First-principles data

v2-sregTM gives Ag₄Br₂I₃Cl₃ (space group Cm, No. 8) a density of states within about 0.4 eV of the Fermi level of 0.614 states/eV per atom. GGA-PBEsol predicts that RhNa₂CsCl₆ (space group R3̄, No. 148) (remark: without LO-TO splitting) has a highest zone-center phonon of 321 cm⁻¹. r²SCAN predicts that SrMgAu5 (space group I-4m2) has a phonon-limited resistivity at 300 K of 22.9 μΩ cm. GGA-PBEsol predicts that MoV₄C₄ (space group I4/m, No. 87) has a volume of 9.8 Å³ per atom. GGA-PBEsol predicts that K4AuBr2Cl (space group P2/m) has a static dielectric constant of 5.8. DFT-LDA predicts that B2 InPd (under uniaxial strain of -0.8% in the [110] direction) (remark: without LO-TO splitting) has a highest zone-center phonon of 152 cm⁻¹. vdW-DF predicts that CoN (space group F-43m) (at 3 GPa) has a volume of 9.9 Å³ per atom. HSE gives perovskite AlTi₃C (ε_biax = -1.2% in the (001) plane) a density of states within about 0.2 eV of the Fermi level of 0.421 states/eV per atom, an energy relative to the unstrained cell of 5.331 meV/atom and a mean in-plane stress, positive in tension of -5.119 GPa. HSE gives Ta₂CN (space group P3̄m1, No. 164) a formation energy of -0.64 eV per atom. PET-MAD-S 1.6 (machine-learned potential) gives BiCaO₂Cl (space group Cmcm, No. 63) a lowest optical phonon at the zone centre (negative if imaginary) of 64.16 cm⁻¹. r2SCAN+rVV10 gives Hf3S2Se2Te2 (space group P3m1) a lattice constant a of 3.775 Å, a lattice constant c of 18.99 Å, a density of 7.174 g/cm³ and a mean distance to the nearest neighbour of 2.660 Å. When Cu2HgGeS4 (I-42m) is measured, the volume is 19.84 Å³/atom (diffraction). vdW-DF3-opt1 predicts that stannite Cu2HgGeS4 (space group I-42m) has a volume of 19.7 Å³ per atom. r²SCAN gives RuNi2Cu (space group P-6m2) (+0.5% biaxial strain in the (11-20) plane) a volume of 11.7 Å³ per atom. HSE12s predicts that Lu3RhNi2 (space group P4/mmm) has a density of states within about 0.2 eV of the Fermi level of 0.450 states/eV per atom. PET-OMAD-S (machine-learned potential) gives GaNaSiO₄ (space group I4̄, No. 82) an elastic constant C44 of 34.43 GPa, a Poisson's ratio (Hill average) of 0.283, a longitudinal speed of sound in a polycrystal of 5.129 km/s, a transverse speed of sound in a polycrystal of 2.822 km/s and an elastic Debye temperature of 392.2 K. HISS gives Sn₂Au₂Ca (space group I4/mmm, No. 139) a lowest optical phonon at the zone centre (negative if imaginary) of -35.45 cm⁻¹. When unstrained LaGaO3 (orthorhombic perovskite, Pnma) is measured, the band gap is 4.4 eV. GGA-PBEsol predicts that rhombohedral LaGaO3 (space group R-3c) (+3.6% biaxial strain in the (0001) plane, other dimensions held) has a calculated band gap of 2.89 eV. DFT-LDA predicts that ZnCd₅S₄Se₂ (space group P3m1, No. 156) has a calculated smallest direct gap of 0.442 eV. HSE predicts that Rb₃CsTeHI (space group Imm2, No. 44) (sheared by +3% between the [100] and [010] axes) has a calculated band gap of 2.85 eV. HSE predicts that Ag₂Au₂CaBa (space group P3̄m1, No. 164) (under an applied pressure of 4 GPa) (remark: without LO-TO splitting) has a highest zone-center phonon of 190 cm⁻¹. GGA-PBEsol gives Mn₃Be₃Se₄Te₂ (space group P3m1, No. 156) (remark: not the ground state) a magnetic moment of 1.08 μB per atom. SevenNet-0 (machine-learned potential) gives Ti2W3 (space group R-3m) a volume of 16.1 Å³ per atom. In experiments on MgTe (P63mc), the volume is 32.42 Å³/atom (diffraction). PBEsol+D3(BJ) predicts that MgTe (space group R3m, No. 160) has a volume of 32.8 Å³ per atom. r2SCAN+rVV10 gives PtZnGe4N4 (space group P42/mcm) (remark: doubtful: it relaxed to a cell whose proportions differ from the given one's by over 8%) a calculated band gap of 1.59 eV. BLYP gives InMo (space group P2₁/m, No. 11) a density of states within about 0.2 eV of the Fermi level of 0.660 states/eV per atom and a mean Fermi velocity of 4.551 10⁵ m/s. HSE predicts that BiKO₂ (space group C2/c, No. 15) (ε_biax = +2% in the (010) plane) has a calculated band gap of 2.69 eV. r2SCAN+D3(BJ)-ATM gives Li₃NaCs₂F₆ (space group C2, No. 5) a highest zone-centre vibration of the computed cell of 539.4 cm⁻¹. PET-OMat-S (machine-learned potential) gives CdBa₄ (space group I4/m, No. 87) a volume of 53.5 Å³ per atom. optPBE-vdW gives ZrPt₂S₃Se₃ (space group P3m1, No. 156) (under an applied pressure of 2 GPa) a density of states within about 0.2 eV of the Fermi level of 0.111 states/eV per atom. r2SCAN+rVV10 gives Ru4NiAl5 (space group P4/mmm) a volume of 12.9 Å³ per atom. PET-OMat-S (machine-learned potential) predicts that CoFeSrSi₂ (space group I4̄m2, No. 119) (ε_biax = +1.5% in the (001) plane) has a lowest optical phonon at the zone centre (negative if imaginary) of 142.9 cm⁻¹. HSE predicts that InCu₆Cd (space group P6̄m2, No. 187) has a lowest optical phonon at the zone centre (negative if imaginary) of 69.14 cm⁻¹.